[r2SCAN meta-GGA] GeCP2H5I3 in Amm2 (remark: doubtful): lattice constant c = 10.45 Å
[HSE06@PBE] NbW2ReS8 in Pmm2, +1.6% uniaxial deformation along [001], cell otherwise fixed: theoretical smallest direct gap = 1.751 eV
[DFT (PBE)] MnHI in P63/mmc: largest spin moment on one atom = 4.289 μB
[optB88-vdW] Hf3SSe5 in R3, -1% biaxial strain in the (0001) plane: volume = 24.8 Å³/atom
[DFT (PBEsol)] ordered In0.5Ga0.5S, free-standing 2D crystal (remark: doubtful): hole mass (harmonic mean over directions) = 4.703 m_e
[DFT (PBEsol)] Ga5AlN2P4 in Cm, -3% uniaxial strain along [010]: volume = 16.6 Å³/atom
[DFT (PBE)] Sr2ZrNbO6 in P4/mmm: density of states at the Fermi level = 0.256 states/eV per atom, shear modulus (Hill average) = 80.59 GPa, Young's modulus (Hill average) = 207.4 GPa, elastic constant C11 = 263.7 GPa, elastic constant C12 = 140.6 GPa, elastic constant C13 = 81.51 GPa
[r2SCAN meta-GGA] Pb6C5Ge in P31m: density = 9.292 g/cm³, mean distance to the nearest neighbour = 2.335 Å, lattice constant a = 6.693 Å, lattice constant c = 6.338 Å, mean distance from the Pb site to its first shell of neighbours = 2.324 Å
[DFT (PBEsol)] ordered Ge0.25Si0.75 in Pmn21, biaxial ε_∥ = -1.5%, (001) plane: longest distance from Ge to its first shell of neighbours = 2.388 Å, strain normal to the (001) plane = 1.176 %
[DFT (PBEsol)] Ga2Al2N3As in Pm, +2% [100] uniaxial strain: longest distance from Al to its first shell of neighbours = 2.001 Å, mean transverse strain = -0.433 %
[DFT (PBEsol)] BiFeO3 in R3m, at 2.5 GPa: volume = 11.3 Å³/atom; vs measured: BiFeO3 (R3c) at ambient pressure: volume = 12.40 Å³/atom (10 K, diffraction)
[AM05] Fe2Co3Pt3 in P-4m2, +1.6% biaxial strain in the (001) plane: volume = 12.7 Å³/atom
[PET-MAD-S 1.6 (machine-learned potential)] Ti4CN3 in C2/m: formation energy = -1.79 eV/atom
[DFT (PBE)] NiFe in Pm-3m: formation energy = 0.08 eV/atom
[PBE+D3(BJ)] Cs2AgInI6 in Fm-3m (remark: without LO-TO splitting): highest zone-center phonon frequency = 126 cm-1
[r2SCAN+rVV10] Nb3Co3SnGeSi2 in Pm: density of states within about 0.2 eV of the Fermi level = 0.779 states/eV per atom
[DFT (PBEsol)] ZrSiC2 in P63mc, -2.25% [0001] uniaxial strain: hole mass (harmonic mean over directions) = 0.819 m_e
[DFT (PBEsol)] CdZnSiO4 in Pmma (remark: doubtful: it includes the strain energy of another functional's geometry): formation energy = -1.79 eV/atom
[DFT (PBEsol)] SbFe3O6 in R3: volume = 10.7 Å³/atom
[DFT (PBE)] Ga3Ni2 in P-3m1: formation energy = -0.41 eV/atom
[Stillinger-Weber (force field)] Hg4S2SeTe in P3m1: shear modulus (Hill average) = 17.96 GPa, Young's modulus (Hill average) = 48.56 GPa, elastic constant C11 = 76.49 GPa, elastic constant C12 = 43.17 GPa, elastic constant C13 = 41.09 GPa, elastic constant C33 = 88.13 GPa
[PET-OMAD-S+D3(BJ) (machine-learned potential)] Ba4ZrTiSn2O12 in I4/mmm, (100) biaxial strain, ε_∥ = +2%, ε_⊥ = 0: energy relative to the unstrained cell = 12.58 meV/atom, mean in-plane stress, positive in tension = 7.086 GPa
[MACE-MPA-0 (machine-learned potential)] ZrSi3C2Ge2 in P3m1 (remark: doubtful: it includes the strain energy of another functional's geometry): formation energy = 0.07 eV/atom
[PBE+U] LiLaTi2O6 in Pmm2 (remark: doubtful): mean electron effective mass = 0.89 m_e
[PET-OMat-S+D3(BJ) (machine-learned potential)] β-quartz germanium dioxide in P6222: volume = 16.6 Å³/atom; vs measured: GeO2 (P42/mnm): volume = 9.26 Å³/atom (diffraction)
[MACE-MPA-0 (machine-learned potential)] TaAl in P4/mmm: elastic constant C11 = 359.2 GPa, elastic constant C12 = 126.1 GPa, elastic constant C13 = 138.9 GPa, elastic constant C33 = 253.5 GPa, elastic constant C44 = 100.7 GPa
[PET-OMat-S (machine-learned potential)] In7N2P3As2 in Imm2: elastic Debye temperature = 279.8 K
[revPBE] Co3PdFe2 in P3m1: volume = 12.4 Å³/atom
[PET-OMAD-S (machine-learned potential)] zincblende tin carbide: bulk modulus = 128 GPa
[DFT (PBE)] Heusler FeCo2In in Fm-3m, +3% biaxial strain in the (001) plane, other dimensions held: net magnetic moment = 1.33 μB/atom
[DFT (PBEsol)] triiron silicide in P63/mmc: density = 7.559 g/cm³, mean distance to the nearest neighbour = 2.463 Å, lattice constant a = 4.930 Å, lattice constant c = 4.084 Å, mean distance from the Si site to its 12 nearest neighbours = 2.476 Å; vs measured: Fe3Si (Fm-3m): density = 7.24 g/cm³ (X-ray)
[HSE06@PBE] ordered Ga0.4Al0.6Sb in Cm: theoretical smallest direct gap = 1.188 eV